DFT results

Task: estimate the MACE-MPA-0 (machine-learned potential) result for Mn4NiIr3 (I4/mmm).
Answer: elastic constant C44 146.1 GPa, polycrystalline Poisson's ratio ν (Hill average) 0.339, aggregate compressional wave velocity VP 4.904 km s⁻¹, aggregate shear-wave velocity VS 2.421 km s⁻¹ and θD^el 338.0 K

Q: What does MACE-MPA-0 (machine-learned potential) give for Sc5Ag4Zn (P4/mmm)?
A: The elastic constant C44 is 48.21 GPa, the polycrystalline Poisson's ratio ν (Hill average) is 0.290, the aggregate compressional wave velocity VP is 4.400 km s⁻¹, the aggregate shear-wave velocity VS is 2.393 km s⁻¹ and the θD^el is 292.3 K.

Q: What does PBEsol give for elemental rhodium?
A: The V/N is 13.5 A^3/atom.
In experiments on it, the volume is 13.75 Å³/atom (diffraction).

Q: What does HSE06+D3(BJ) give for monoclinic tetrathiafulvalene (C6H4S4) (at 4 GPa)?
A: The computed lowest direct bandgap is 1.779 eV.

Task: estimate the r²SCAN+rVV10 result for SrGe2Te3 (P-3m1).
Answer: computed band-gap energy 1.22 eV

Task: estimate the PET-OMat-S (machine-learned potential) result for Sn6GeC5 (P3m1).
Answer: formation energy per atom 0.87 eV atom⁻¹

Q: What does LAK give for V2WAl (P42/mmc)?
A: The formation energy per atom is -0.16 eV atom⁻¹.

Q: What does MACE-MPA-0 (machine-learned potential) give for YNbNi2Sn2 (R3m)?
A: The formation energy per atom is -0.49 eV atom⁻¹.

Q: What does r²SCAN+rVV10 give for Pt10SnPb (Pmmm)?
A: The DOS within ~0.4 eV of EF is 0.779 states/eV per atom.

Task: estimate the rev-vdW-DF2 result for tungsten(IV) oxide (R3m).
Answer: bulk modulus B 109 GPa

Q: What does r2SCAN give for Ag2PbTe3 (Cmc21)?
A: The computed band-gap energy is 0.00 eV.

Task: estimate the rev-vdW-DF2 result for BiGaAs2 (R3m).
Answer: DOS within ~0.2 eV of EF 0.289 states/eV per atom and average Fermi velocity 4.972 10⁵ m/s

Task: estimate the r2SCAN result for NbNi2Si2 (I4/mmm).
Answer: DOS within ~0.2 eV of EF 0.536 states/eV per atom

Q: What does RPA@r²SCAN give for Hf2Al2C3 (C2/m)?
A: The formation energy per atom is -0.47 eV atom⁻¹.

Q: What does HISS give for Hg7Cu (Cmmm)?
A: The V/N is 22.4 A^3/atom.

Q: What does r2SCAN give for Hf6SiAs2 (P3)?
A: The V/N is 18.9 A^3/atom.